Computed values

A slab model of the (010) surface of PbBi (about 13 Å thick (on the ordered crystal's own axes), with In for the outermost Pb) was studied in PBE, where its computed band gap equals 0.00 eV.
Within revPBE+D3(BJ), Al$_2$B$_3$As$_4$P [Cm] is found to have a computed band gap of 0.39 eV.
In the lab, ZrO2 (P42/nmc) shows a band gap of 5.8 eV (tetragonal). tetragonal ZrO$_2$ was studied in PBE0, where its computed band gap equals 6.49 eV.
MnNiSeTe [P3m1] was studied in PBE, where its computed band gap equals 0.00 eV.
Within HSE06, GaBAl$_2$As$_2$Sb$_2$ [Cm] is found to have a computed band gap of 0.86 eV.
In experiments on SnS (Pnma), the band gap is 1.15 eV (orthorhombic layered, 80 K, optical absorption). α-SnS [Pnma] was studied in HSEsol, where its computed band gap equals 1.32 eV.
Within r²SCAN+rVV10, Hf2ZrCN2 [P-3m1] is found to have a computed band gap of 0.00 eV.
Al$_2$HfO$_5$ [Cmcm] was studied in HSE06@PBE, where its computed band gap equals 6.87 eV.
Within PBEsol, ordered Sn$_{0.5}$Si$_{0.25}$Ge$_{0.25}$O$_2$ [Immm] is found to have a computed band gap of 1.47 eV.
Measurements on bulk LiC12 (P6/mmm) find a band gap of 0 eV (a metal, no gap). A nanosheet of stage-2 LiC$_{12}$ (2 layers) was studied in r²SCAN, where its computed band gap equals 0.00 eV.
Within PBEsol, the Cs$_2$GeCS (11-20) surface [P-6m2] (5.4 Å film) is found to have a computed band gap of 0.00 eV.
When Hf0.5Ti0.5O2 (orthorhombic, Pbcn) is measured, the optical gap is 3.42 eV (nanostructure, nanocrystalline sputtered film, allowed indirect transition, optical transmission). ordered Hf$_{0.5}$Ti$_{0.5}$O$_2$ [I-4m2] was studied in PBE, where its computed band gap equals 2.21 eV.
Within PBE+D3, a nanosheet of AlSe is found to have a computed band gap of 2.02 eV.
In experiments on BN (P-6m2), the optical gap is 6.1 eV (film, 1 layer, 10 K, deep-UV reflectance and photoluminescence). A nanosheet of BN [P-6m2] (1 layer) was studied in HSE03, where its computed band gap equals 5.45 eV.
Within HSE06, the TlGaPAs (11-20) surface [R3m] (4.1 Å film) is found to have a computed band gap of 1.88 eV.
When Pb2SnSe3 (alloy, Fm-3m) is measured, the band gap is 0.1 eV (film, doped, 2 K, infrared Landau-level magneto-spectroscopy). the Pb$_2$SnSe$_3$ (11-20) surface [P-3m1] (8.5 Å film) was studied in r²SCAN+rVV10, where its computed band gap equals 1.03 eV.
Within PBE, the (001) surface of Fe2Ni3 [Immm] (12.7 Å film) is found to have a computed band gap of 0.00 eV.
Li$_2$PdO$_2$ [Immm] was studied in HSE06@PBE, where its computed band gap equals 3.16 eV.
Within LAK, a nanosheet of ordered InSb$_3$Se$_3$Te$_{2.5}$S$_{0.5}$ is found to have a computed band gap of 0.74 eV.
A slab model of the (110) surface of TiO$_2$ (about 12 Å thick) was studied in HSEsol, where its computed band gap equals 3.76 eV.
Within LAK, Ge$_2$BiSbTe$_5$ [Cm] (remark: doubtful: the gap is so narrow that the bands may be crossed or inverted) is found to have a computed band gap of 0.04 eV.
the GaBO$_2$S (010) surface [Ima2] (13.5 Å film) was studied in HSE06@PBE, where its computed band gap equals 2.25 eV.
Experiment gives HfRh3 (Pm-3m) a band gap of 0 eV (Cu3Au type, a metal, no gap). HfRh3 [Pm-3m] was studied in AM05, where its computed band gap equals 0.00 eV.
Within GW (G0W0 from PBE), scheelite-type CaSeO$_4$ is found to have a computed band gap of 5.91 eV.
HfSnGeSiO$_8$ [C2] was studied in PBE, where its computed band gap equals 3.37 eV.
As measured, bulk WP (Pnma) has a band gap of 0 eV (a metal, no gap). Within PBE, the MnP-type WP (100) surface [Pnma] (8.6 Å film) is found to have a computed band gap of 0.00 eV.
A sheet of Sn2S3Se [Pmc21] (2 layers) was studied in HSE06@PBE, where its computed band gap equals 1.56 eV.
HfPtSSe$_3$ [Pm] was studied in revPBE, where its computed band gap equals 0.00 eV.
Within r²SCAN, the AgReO$_4$ (001) surface [I4$_1$/a] (5.8 Å film) is found to have a computed band gap of 2.47 eV.
Within HSE06, LaGaTe$_3$ [P3m1] is found to have a computed band gap of 0.73 eV.
Si$_2$As$_3$PO$_{14}$ [P1] was studied in PBE, where its computed band gap equals 2.79 eV.
Within HSE06@PBE, the ordered Sn$_{0.5}$Ge$_{0.5}$O$_2$ (010) surface [P2$_1$/c] (4.7 Å film) is found to have a computed band gap of 3.49 eV.